{"compound": "V2Rh", "space_group": "C2/m", "method": "HISS", "volume [A^3/atom]": 13.1}
{"compound": "Nb6GeSb", "space_group": "P-4m2", "system": "2 + 2 superlattice", "method": "DFT-HSE06", "volume [A^3/atom]": 17.5}
{"compound": "BaPdAgSb2", "space_group": "#129", "method": "PET-MAD-S 1.6 (machine-learned potential)", "volume [A^3/atom]": 25.7}
{"compound": "Fe3CuBi2Sb2Te4", "space_group": "#6", "system": "1/1 superlattice", "method": "SevenNet-0 (machine-learned potential)", "remark": "not the ground state; doubtful: it relaxed to a cell whose proportions differ from the given one's by over 8%", "volume [A^3/atom]": 31.1}
{"compound": "Sc3InSe3S3", "space_group": "#146", "system": "1/1 superlattice", "method": "PET-OMat-S (machine-learned potential)", "volume [A^3/atom]": 23.4}
{"compound": "SrLiCuO2", "space_group": "#74", "system": "1/1 superlattice", "method": "DFT-r2SCAN", "volume [A^3/atom]": 14.2}
{"compound": "delafossite AgScO2", "space_group": "#166", "method": "DFT-PBEsol", "volume [A^3/atom]": 13.5}
{"compound": "1T-NbSe2", "method": "rev-vdW-DF2", "volume [A^3/atom]": 21.5, "measured": "NbSe2 (P-6m2): volume 22.24 Å³/atom (diffraction)"}
{"compound": "NbMnNi2", "space_group": "#139", "method": "DFT-r2SCAN", "volume [A^3/atom]": 12.8}
{"compound": "Zr2CN", "space_group": "P4/mmm", "system": "1 + 1 superlattice", "method": "mBEEF", "volume [A^3/atom]": 12.4}
{"compound": "ordered Mo0.5W0.5N", "space_group": "#187", "system": "4/4 superlattice", "method": "DFT-PBEsol", "volume [A^3/atom]": 10.0}
{"compound": "ordered YSn0.5Ge0.5", "space_group": "#12", "system": "4/4 superlattice", "method": "DFT-PBEsol", "volume [A^3/atom]": 24.3}
{"compound": "CrMoP2", "space_group": "P-6m2", "system": "4 + 4 superlattice", "method": "DFT-HSE06", "volume [A^3/atom]": 13.0}
{"compound": "Sc3Bi2Te", "space_group": "P-3m1", "method": "PET-OMAD-S (machine-learned potential)", "volume [A^3/atom]": 25.5}
{"compound": "HfVSe2S2", "space_group": "P3m1", "system": "4 + 4 superlattice", "method": "rVV10", "volume [A^3/atom]": 21.8}
{"compound": "In4HgSeS2", "space_group": "#10", "method": "DFT-r2SCAN", "volume [A^3/atom]": 24.4}